Computed values

Ag2BaAs2 (space group I4/mmm, #139) by DFT (PBE) (remark: doubtful: it includes the strain energy of another functional's geometry) → formation energy per atom -0.52 eV/atom
Ge2STe (space group P2_1/m, #11) by optB86b-vdW → formation energy per atom -0.24 eV/atom
In6AsSb5 (space group Cm, #8) by PBE+D3 → formation energy per atom -0.14 eV/atom
NiCoB2 (space group Pmn2_1, #31) by DFT (PBEsol) → formation energy per atom -0.39 eV/atom
BAs (space group P63/mmc), sheet, 1 layer by PET-OMAD-S (machine-learned potential) (remark: doubtful: it includes the strain energy of another functional's geometry) → formation energy per atom 0.45 eV/atom
Mo4S3Te5 (space group Pm, #6) by PBE+D3(BJ) → formation energy per atom -0.42 eV/atom
AlH3 (space group Pnnm) by SCAN (remark: doubtful: it includes the strain energy of another functional's geometry) → formation energy per atom -0.07 eV/atom; vs experiment: formation enthalpy -7.1 kJ/mol (powder, DSC)
SnGeSe2 (space group Pmc2_1, #26) by rev-vdW-DF2 → formation energy per atom -0.36 eV/atom
WNbSe4 (space group C2/m, #12) by PBE+D3(BJ) → formation energy per atom -0.70 eV/atom
ZrGe (space group P6_3/mmc, #194) by PET-OMat-S (machine-learned potential) → formation energy per atom -0.59 eV/atom
Sb4S3Se3, free-standing 2D crystal by PET-OMat-S (machine-learned potential) (remark: doubtful: it includes the strain energy of another functional's geometry) → formation energy per atom -0.24 eV/atom
marcasite-type OsP2 by revTPSS → formation energy per atom -0.50 eV/atom; vs experiment: formation enthalpy -31.5 kcal/mol, or -0.455 eV/atom (298 K)
In4Sb2AsP (space group P-42m, #111) by DFT (PBE) → formation energy per atom -0.14 eV/atom
TiGeN2O (space group Cc, #9) by MACE-MPA-0+D3(BJ) (machine-learned potential) → formation energy per atom -1.22 eV/atom
Al2GaNi2 (space group P3m1, #156) by DFT (PBEsol) → formation energy per atom -0.58 eV/atom
Sn3Hf2S5Se5 (space group P3m1, #156) by PET-OMat-S+D3(BJ) (machine-learned potential) → formation energy per atom -0.89 eV/atom
Al4As3P (space group P-43m, #215) by LAK → formation energy per atom -0.62 eV/atom
AlGaS3 (space group C2/m, #12) by revPBE (remark: doubtful: it includes the strain energy of another functional's geometry) → formation energy per atom -0.68 eV/atom
Al2GaInO6 (space group Cm, #8) by revPBE → formation energy per atom -2.21 eV/atom
Hf2TiSe4Te2 (space group P3m1) by r2SCAN meta-GGA (remark: doubtful: it includes the strain energy of another functional's geometry) → formation energy per atom -1.29 eV/atom
Hf3CN2 (space group P-3m1, #164) by DFT (PBE) → formation energy per atom -1.53 eV/atom
GeBi2Te4 (space group R-3m, #166) by r2SCAN+rVV10 → formation energy per atom -0.19 eV/atom; vs experiment: formation enthalpy -149.8 kJ/mol (powder, 298 K, EMF of concentration cells)
Cd2Pb5SnSe2Te6 (space group Fmmm, #69) by optB88-vdW (remark: doubtful: it includes the strain energy of another functional's geometry) → formation energy per atom -0.39 eV/atom
PdPtSi2 (space group Pmn2_1, #31) by DFT (PBE) → formation energy per atom -0.59 eV/atom